With PBE, we obtain for L12 Ni3Pd (Pm-3m) an elastic Debye temperature of 421.8 K.
Calculations on Ti2WMoSi4 (Pmm2) with vdW-DF-C09 yield a volume of 15 Å³ per atom.
Calculations on SnPb3Ge2Si2 (Fmm2) with PET-OMAD-S (machine-learned potential) (remark: doubtful: it relaxed to a cell whose proportions differ from the given one's by over 8%) yield a bulk modulus of 45 GPa.
With PBE, we obtain for the (11-20) surface of In2Al3As5 (R3m) (8.3 Å film) (remark: doubtful: it includes the strain energy of another functional's geometry) a surface energy of 0.6 J/m².
Calculations on V substituting for Nb in NbSnS4 (P3m1) (1 in 4) with PBE yield a density of states within about 0.4 eV of the Fermi level of 0.301 states/eV per atom, a spin polarisation near the Fermi level of 23.47 %, a net spin moment of the cell of 2.488 μB and a largest spin moment on one atom of 1.681 μB.
With PBE+D3, we obtain for O substituting for N (site 2 of 2) in β-Si3N4 (P63/m) (1 in 16) (remark: doubtful: it includes the strain energy of another functional's geometry) a substitution energy of 1.1 eV.
With PBE+D3(BJ), we obtain for substitutional P on the S site (site 3 of 3) in W2S3Se (P3m1) (substitution level 1/12) a substitution energy of 1.7 eV.
Calculations on substitutional Ga on the Sn site (site 1 of 2) in MgCdSn2O6 (R3) (substitution level 1/8) with SevenNet-l3i5+D3(BJ) (machine-learned potential) yield a substitution energy of 0.8 eV.
Calculations on Sn2GeSi (P3m1) with optB88-vdW (remark: doubtful) yield a density of states within about 0.4 eV of the Fermi level of 0.136 states/eV per atom.
Calculations on the (100) surface of monoclinic AlNbO4 (C2/m) (slab thickness = 17.4 Å) with PBEsol yield a mean distance to the nearest neighbour of 1.860 Å, a distance between the film's outermost nuclei of 15.99 Å and a shortest distance between two atoms of 1.780 Å.
With PBE, we obtain for a sheet of graphite (C) (P63/mmc) (2 layers) a work function of 4.3 eV. Measurements on C (graphene, P63/mmc) find a work function of 4.5 eV (monolayer, UPS).
Calculations on an ultrathin sheet of PbTl2GeTe2 (R3m) (1 ML) with LDA yield a formation energy of 0.1 eV per atom.
With PBE, we obtain for Ga2Al2N2AsP (Pm) a density of states within about 0.4 eV of the Fermi level of 0.110 states/eV per atom and an energy of mixing from GaAlNP and GaAlNAs in the R3m structure of 5.155 meV/atom.
Calculations on WSSe (P3m1) with PBE+D3(BJ) yield a theoretical widest gap near the Fermi level of 0.775 eV and a theoretical gap between filled and empty levels of 0.775 eV. In the lab, WSSe (P3m1) shows an optical gap of 1.9 eV (film, 1 layer, 0 K, photoluminescence).
With optB88-vdW, we obtain for a neutral Te-site vacancy (next to 3 Nb) in NbMoTe4 (P-6m2) (24-atom supercell, referenced to the pure elements) (remark: doubtful: it includes the strain energy of another functional's geometry) a formation energy of 1.9 eV.
Calculations on ScCdInO4 (R3m) with HSE06 yield a theoretical widest gap near the Fermi level of 2.823 eV and a theoretical gap between filled and empty levels of 2.823 eV.